Calculated properties

PBEsol+D3 run on CSe2 [P4_2/mnm, No. 136] (remark: doubtful) finished: harmonic mean of the directional hole effective masses = 0.924 m₀
AM05 run on Bi2Sb4O8BrCl [I4/mmm] finished: atomic volume = 16.6 Å³/atom
DFT (PBEsol) run on V6Cr5In [Immm, No. 71] finished: theoretical band-gap energy = 0.00 eV
LDA+SOC run on LiMgCoPb [F-43m] (remark: doubtful) finished: total magnetic moment per atom = 0.00 μ_B/atom
PET-OMat-S (machine-learned potential) run on Mn8Co10NiPd [I4/mmm, No. 139] finished: atomic volume = 11.7 Å³/atom
DFT (PBEsol) run on Mg4SSe2Te [C222, No. 21] finished: harmonic mean of the directional hole effective masses = 1.292 m₀
EV93 run on CsCl-type CsBr, -2.4% biaxial strain in the (110) plane, other dimensions held finished: electron band mass = 0.54 m₀
LAK run on Cr4Sn [I4/m, No. 87] finished: near-Fermi-level density of states (DOS, window half-width ≈ 0.2 eV) = 0.471 states/eV per atom
r2SCAN meta-GGA run on Mg2TiSiN4 [Pmc2_1, No. 26] finished: formation energy = -1.43 eV/atom
LDA (VWN) run on HfTi2Cr2N5 [R3m, No. 160], -3.6% biaxial strain in the (10-10) plane finished: near-Fermi-level density of states (DOS, window half-width ≈ 0.2 eV) = 0.449 states/eV per atom, spin polarization around the Fermi energy = 7.31 %, maximum spin magnetic moment on a single atom = 1.883 μB
PBEsol+SOC run on PaAsTe [P4/nmm, No. 129] finished: near-Fermi-level density of states (DOS, window half-width ≈ 0.2 eV) = 1.677 states/eV per atom
r2SCAN meta-GGA run on Co5Ga4Al [P4/mmm, No. 123], -0.75% uniaxial strain along [110] finished: theoretical band-gap energy = 0.00 eV
optPBE-vdW run on Ag3Ga [Pm-3m, No. 221] finished: compression modulus = 78 GPa
AM05 run on LaYAl2O6 [P4/mmm, No. 123] finished: atomic volume = 10.4 Å³/atom
r²SCAN+SOC run on Ruddlesden-Popper Ba2ZrO4 [I4/mmm, No. 139] finished: atomic volume = 16.9 Å³/atom [measured: volume = 17.16 Å³/atom (diffraction)]
r2SCAN meta-GGA run on CaAuF5 [P-1, No. 2] finished: compression modulus = 22 GPa
MACE-MPA-0 (machine-learned potential) run on Ga2AlB2As5 [Imm2, No. 44] finished: frequency of the lowest Γ-point optical mode (negative values denote imaginary frequencies) = 63.09 cm^-1
HSE06 hybrid DFT run on RuAgF6 [R-3], +2.4% uniaxial strain along [0001] (remark: doubtful: the cell may not be fully relaxed) finished: mean transverse strain ε_trans = -1.127 %
DFT (PBEsol) run on Mn2O3 [R-3, No. 148], -3% biaxial strain in the (0001) plane (remark: without LO-TO splitting) finished: highest-frequency Γ mode without LO–TO splitting = 674 cm^-1
WC run on perovskite KNiF3 [Pm-3m], +1.5% biaxial strain in the (001) plane, other dimensions held finished: total magnetic moment per atom = 0.00 μ_B/atom
HSE12s run on gurimite (Ba3V2O8) finished: theoretical minimum direct band gap = 5.893 eV [measured: band gap = 3.8 eV (powder, diffuse reflectance)]
r2SCAN meta-GGA run on zinc-blende InSb [F-43m], +1.6% biaxial strain in the (110) plane, other dimensions held finished: E(ε) − E(0) = 5.512 meV per atom, average of the two in-plane principal stresses (tension taken as positive) = 1.522 GPa
MEAM (force field) run on Fe3Ni5 [R-3m, No. 166] (remark: without LO-TO splitting) finished: highest-frequency Γ mode without LO–TO splitting = 286 cm^-1
PET-MAD-S 1.6 (machine-learned potential) run on Pd2AlSi [P21/c] finished: atomic volume = 15.1 Å³/atom
HSE06 hybrid DFT run on B1 UAs (remark: doubtful) finished: formation energy = -1.43 eV/atom [measured: formation enthalpy = -234.3 kJ/mol (298.15 K, National Bureau of Standards selected thermochemical value)]
DFT-LDA run on TaNb2N3 [Immm, No. 71], at 6 GPa finished: near-Fermi-level density of states (DOS, window half-width ≈ 0.2 eV) = 0.452 states/eV per atom
DFT (PBEsol) run on BaLaTi2C5 [P4/mmm, No. 123] finished: frequency of the lowest Γ-point optical mode (negative values denote imaginary frequencies) = 107.7 cm^-1
DFT-LDA run on Sn2SeTe, 2D sheet finished: ionization potential (IP) = 4.23 eV
r2SCAN meta-GGA run on Hg3Be2S5 [R3m] finished: harmonic mean of the directional hole effective masses = 0.268 m₀
DFT (PBEsol) run on MgAg2GeSe4 [P1, No. 1] finished: median photon energy hν for optical transitions = 3.079 eV, E − E(I-4 ordering) = 13.55 meV per atom
PET-OMAD-S (machine-learned potential) run on Ti5Mg3 [Cmmm] finished: compression modulus = 78 GPa
MACE-MPA-0 (machine-learned potential) run on Co2Se3 [P2_1/m, No. 11] finished: frequency of the lowest Γ-point optical mode (negative values denote imaginary frequencies) = 78.76 cm^-1